Computed values

[r²SCAN+rVV10] H₂S₂Sr (P3̄m1): calculated bandgap = 3.77 eV
[PBEsol+SOC] CaGa₆Pt (P4/mmm): density of electronic states g(E) within roughly 0.2 eV on either side of the Fermi level = 0.299 states/eV per atom
[HSE06+D3(BJ)] TeO2 (C2/c) (remark: without LO-TO splitting): highest Γ-point phonon frequency = 724 1/cm [lab value: TeO2 (P43212): highest zone-centre phonon = 786 cm⁻¹ (single crystal, 85 K, Raman scattering)]
[LDA] rhombohedral AlBiO₃: volume per atom = 10.8 Å^3/atom
[r²SCAN+D3(BJ)+SOC] weberite-type La₃O₇Ta (Cmcm), uniaxial strain ε = -1% along [100]: volume per atom = 14.8 Å^3/atom
[PBEsol] CsGe₂H₆Na (Pm): average electronic part of the relative permittivity = 3.718, n_∞ (orientational average) = 1.928
[rVV10] ordered InTe₀.₅Se₀.₅ (P6̄m2) (remark: without LO-TO splitting): highest Γ-point phonon frequency = 199 1/cm
[sX-LDA] ordered SnS₁.₇₅Se₀.₂₅ (R3m), external pressure of 3 GPa: calculated lowest direct bandgap = 1.331 eV
[BEEF-vdW] Ti6AlSn (P4/mmm): formation enthalpy = -0.25 eV per atom
[evGW0@r²SCAN] AgKO₄Zn₃ (Cm): calculated bandgap = 1.75 eV
[LDA] BGeMo₂ (P6₃/mmc) (remark: doubtful: it includes the strain energy of another functional's geometry): formation enthalpy = -0.27 eV per atom
[r²SCAN] rock-salt SbSn (Fm3̄m): bulk modulus K = 58 GPa
[PBEsol] CsKNaP (P-3m1) (remark: doubtful: it relaxed to a cell whose proportions differ from the given one's by over 8%): formation enthalpy = -0.27 eV per atom
[MS0] Ca₂SnTe₃ (Immm): electron band mass = 0.11 m0
[PET-OMat-S (machine-learned potential)] Ge₂NbO₈Sc (I4̄m2): VRH shear modulus G = 78.29 GPa, isotropic Young's modulus in the Voigt–Reuss–Hill (VRH) scheme = 206.3 GPa, elastic stiffness constant C11 = 317.3 GPa, elastic stiffness constant C12 = 79.07 GPa, elastic stiffness constant C13 = 130.7 GPa, elastic stiffness constant C33 = 411.1 GPa
[r²SCAN+D3(BJ)] Al₆InN₇ (R3m), uniaxial strain ε = -0.5% along [0001]: energy relative to the unstrained structure = 0.365 meV atom⁻¹, applied uniaxial stress (σ > 0 for tension) = -2.123 GPa